First-principles data

| crystal | space group | system | method | remark | result | experimental value |
|---|---|---|---|---|---|---|
| InAl2N2P | P3m1 | C substituting for N (next to 1 Al), 1 in 8 | r2SCAN meta-GGA | - | mean density of states in a window of roughly ±0.4 eV centred on E_F 0.089 states/eV per atom | - |
| Mo2GaC MAX phase | P6_3/mmc | - | DFT-LDA | - | mean density of states in a window of roughly ±0.4 eV centred on E_F 0.589 states/eV per atom | - |
| TaNbW2S8 | - | two-dimensional crystal | DFT (PBEsol) | - | mean density of states in a window of roughly ±0.4 eV centred on E_F 0.422 states/eV per atom | - |
| TaMoSe4 | P-6m2 | substitutional Bi on the Se site (BiSe) (next to 3 Mo), substituted fraction x = 1/16 | rev-vdW-DF2 | doubtful | mean density of states in a window of roughly ±0.4 eV centred on E_F 0.510 states/eV per atom | - |
| Sr2HfRuO6 | I4/m | substitutional N on the O site (NO) (6-fold site), N doping level: 16.7% | TPSS | - | mean density of states in a window of roughly ±0.4 eV centred on E_F 0.269 states/eV per atom; spin polarization P close to the Fermi level 14.64 %; total magnetic moment per cell 2.453 μB; largest on-site spin moment 1.380 μB | - |
| NdB6 | Pm-3m | - | DFT (PBEsol) | doubtful: the run may have ended in a false, metastable or unconverged electronic or spin state | mean density of states in a window of roughly ±0.4 eV centred on E_F 1.262 states/eV per atom; spin polarization P close to the Fermi level 93.41 %; largest on-site spin moment 3.139 μB | ordered moment 1.74 μB (for Nd, roughly) |
| Hf2S | P6_3/mmc | neutral vacant S site (VS), 24-atom supercell | WC | - | mean density of states in a window of roughly ±0.4 eV centred on E_F 0.484 states/eV per atom | - |
| ordered Ta0.5Nb0.5Si2 | P2 | substitutional W on the Nb site (WNb) (site 1 of 2), substituted fraction x = 1/6 | DFT (PBEsol) | - | mean density of states in a window of roughly ±0.4 eV centred on E_F 0.313 states/eV per atom | - |
| InBP2 | P3m1 | substitutional Cd on the In site (CdIn), substituted fraction x = 1/9 | r²SCAN+D3(BJ) | - | mean density of states in a window of roughly ±0.4 eV centred on E_F 0.112 states/eV per atom | - |
| SnGeSi5C5 | Cm | - | GFN1-xTB (tight binding) | - | mean density of states in a window of roughly ±0.4 eV centred on E_F 0.203 states/eV per atom | - |
| TaNbVN3 | P3m1 | substitutional Hf on the Ta site (Hf_Ta), substituted fraction x = 1/4 | revPBE | doubtful | mean density of states in a window of roughly ±0.4 eV centred on E_F 0.234 states/eV per atom | - |
| Co2IrPtNi4Si8 | Pm | - | r2SCAN meta-GGA | - | mean density of states in a window of roughly ±0.4 eV centred on E_F 0.289 states/eV per atom | - |